| Compound | Space group | Case | Theory | Remark | Result | experiment |
|---|---|---|---|---|---|---|
| zinc-blende magnesium telluride | - | +1% axial strain in the [001] direction | PET-MAD-S 1.6 (machine-learned potential) | - | mean atomic volume 33.8 Å3/atom | unstrained MgTe (P63mc): volume 32.42 Å³/atom (diffraction) |
| strontium aluminate | Fd-3m, cubic | - | MACE-MPA-0 (machine-learned potential) | - | compression modulus 157 GPa | - |
| Si3GeSn2 | P3m1, trigonal | -0.75% biaxial strain parallel to (0001) | GFN1-xTB (tight binding) | - | mean atomic volume 25.5 Å3/atom | - |
| MnFe2Si | Fm-3m | - | DFT (LDA) | without LO-TO splitting | highest phonon wavenumber at q = 0 (without LO–TO splitting) 356 1/cm | - |
| Ni2TiZrGe4 | P4mm, tetragonal | - | r2SCAN+rVV10 | - | calculated E_g 0.00 eV | - |
| GaV4Ge | P4/mmm, tetragonal | - | SCAN | doubtful: it includes the strain energy of another functional's geometry | formation enthalpy -0.33 eV atom⁻¹ | - |
| AgYCa2Se4 | P2/m, monoclinic | - | MS0 | - | mean atomic volume 25.4 Å3/atom | - |
| GaMnSi | I4/mmm, tetragonal | - | MGGAC | - | calculated E_g 0.00 eV | - |
| VSTe | P3m1, trigonal | - | rVV10 | - | wavenumber of the lowest-lying optical phonon at the Brillouin zone centre (negative if imaginary) 19.19 1/cm | - |
| Ga3BP4 | Pmm2 | - | GFN1-xTB (tight binding) | - | wavenumber of the lowest-lying optical phonon at the Brillouin zone centre (negative if imaginary) 81.36 1/cm | - |
| SnGa2Si3O11 | P1, triclinic | - | HSE06+D3(BJ) | - | electron effective mass m* 0.58 m0 | - |
| YSeO3F | P2_1/m, monoclinic | uniaxial strain ∥ [100]: +1.5%, transverse dimensions constant | DFT-r2SCAN | - | wavenumber of the lowest-lying optical phonon at the Brillouin zone centre (negative if imaginary) 49.03 1/cm; average electronic part of the relative permittivity 2.795; directionally averaged long-wavelength refractive index 1.672 | - |
| Al2CaC2 | P-3m1, trigonal | under an applied pressure of 2 GPa | optPBE-vdW | - | calculated minimum direct band gap 1.966 eV | - |
| AlIn3Se6 | Cm, monoclinic | - | r2SCAN+D4 | doubtful | electron effective mass m* 0.62 m0 | - |
| TaZr2C3 | Immm, orthorhombic | - | MS-B86bl | - | N(E) within ~0.2 eV of E_F 0.236 states/eV per atom | - |
| Cu2PdFe | P4mm, tetragonal | - | DFT-r2SCAN | - | lattice parameter along the a axis 2.676 Å; unit-cell edge length c 7.047 Å; mass density 9.519 g/cm^3; mean nearest-neighbour distance 2.547 Å; minimum distance from Fe to its nearest neighbors 2.562 Å; maximum first-shell Fe–neighbour separation r_max 2.676 Å | - |